We ran PET-MAD-S 1.6+D3(BJ) (machine-learned potential) on monoclinic Sc₅InN₆ in C2/m and found that its bulk modulus B is 199 GPa. We ran HSE06@PBE on monoclinic PbCd₅S₃Se₃ in Cm (shear strain of +2.25% between the [100] and [010] directions) and found that its calculated smallest direct gap is 2.070 eV. When hexagonal Y₂OTe₂ in P6̄m2 is calculated with GGA-PBE, the formation energy is -1.90 eV per atom. We ran GGA-PBEsol on Zr4MoC5 in R-3m (+2.4% uniaxial strain along [0001], other dimensions held) and found that its density of states within about 0.2 eV of the Fermi energy is 0.240 states/eV per atom, its strain-induced change in total energy is 9.615 meV/atom and its uniaxial normal stress (compression negative) is 10.76 GPa. We ran GGA-PBEsol on monoclinic ordered Hf₀.₅Zr₀.₅O₂ in P2₁/m (+1% [100] uniaxial strain) and found that its strain-induced change in total energy is 0.879 meV/atom and its uniaxial normal stress (compression negative) is 2.955 GPa. We ran r2SCAN meta-GGA on tetragonal Hf₂Ir₃Pt₃B₂ in P4mm (remark: doubtful: it includes the strain energy of another functional's geometry) and found that its formation energy is -0.66 eV per atom. When orthorhombic TaW₂ReSe₈ in Pmm2 (+0.8% [001] uniaxial strain) is calculated with PBE+D3(BJ), the density of states within about 0.4 eV of the Fermi energy is 0.380 states/eV per atom, the spin polarization near the Fermi level is 2.49 %, the strain-induced change in total energy is 0.652 meV/atom and the uniaxial normal stress (compression negative) is 1.217 GPa. When TiC in P63mc is calculated with GGA-PBE, the cell volume per atom is 11.2 Å³ per atom. When TiC (Fm-3m) is measured, the volume is 10.13 Å³/atom (diffraction). When CdSnP2 in R3m is calculated with PET-OMAD-S (machine-learned potential), the bulk modulus B is 59 GPa. We ran GGA-PBE on tetragonal ZrNbN₂ in P4/mmm and found that its cell length a is 3.187 Å, its c-axis lattice parameter is 4.509 Å, its theoretical density is 7.692 g/cm^3, its average nearest-neighbor distance is 2.254 Å, its shortest Zr nearest-neighbour distance is 2.254 Å and its longest center-to-vertex distance in the Zr coordination polyhedron is 2.254 Å. When orthorhombic ordered Si₀.₅Ge₀.₅ in Pmma (ε_biax = -0.5% in the (001) plane) is calculated with Tersoff (force field), the lowest zone-center optical phonon frequency (negative if imaginary) is 181.2 cm^-1. When a two-dimensional (2D) nanosheet of TaNbS₂Se₂ (ε_biax = +0.8% in plane) is calculated with DFT-LDA, the density of states within about 0.2 eV of the Fermi energy is 0.530 states/eV per atom, the strain-induced change in total energy is 1.299 meV/atom and the mean normal membrane stress (tension positive) is 0.883 N/m. We ran WC on orthorhombic PtPdZn₂ in Pmmm (ε_biax = +1% in the (001) plane) and found that its cell volume per atom is 14.0 Å³ per atom. When Hg2SSe in R-3m is calculated with r2SCAN meta-GGA (remark: doubtful), the density of states within about 0.2 eV of the Fermi energy is 0.398 states/eV per atom. We ran vdW-DF-cx on monoclinic Cd₃SeTe₂ in C2 (ε_biax = +1.5% in the (001) plane) and found that its density of states within about 0.2 eV of the Fermi energy is 0.019 states/eV per atom. We ran GGA-PBEsol on orthorhombic Fe₃Co₅ in Pmm2 (remark: doubtful: it includes the strain energy of another functional's geometry) and found that its formation energy is 0.02 eV per atom. We ran rev-vdW-DF2 on hexagonal TiWN₂ in P6̄m2 (+2% biaxial strain in (0001), no Poisson relaxation) and found that its mean magnitude of the group velocity on the Fermi surface is 2.555 10⁵ m/s. We ran DFT-LDA on cubic Cr₂CoAl in F4̄3m (remark: doubtful) and found that its calculated band gap Eg is 0.00 eV. We ran PET-OMat-S (machine-learned potential) on HfNiSi2 in Pmm2 and found that its formation energy is -0.43 eV per atom. When hexagonal Be₅Hf in P6/mmm is calculated with RPBE, the density of states within about 0.2 eV of the Fermi energy is 0.232 states/eV per atom. We ran WC on monoclinic SnGeSi₂O₈ in P2/m (remark: doubtful: it includes the strain energy of another functional's geometry) and found that its formation energy is -2.14 eV per atom. When monoclinic CuZr in Cm (ε_biax = -1% in the (010) plane) is calculated with PET-OMAD-S (machine-learned potential), the strain-induced change in total energy is 1.310 meV/atom and the mean in-plane stress σ∥ (positive = tensile) is -1.289 GPa. When inverse spinel Mg₂SnO₄ in Imma (shear strain of +3% between the [010] and [001] directions) is calculated with rigid-ion Morse (force field), the strain-induced change in total energy is 2.936 meV/atom and the τ_shear is 2.698 GPa. We ran PBEsol0 on YScAlN3 in Imm2 (on the lattice of YScGaN3) and found that its calculated band gap Eg is 2.27 eV.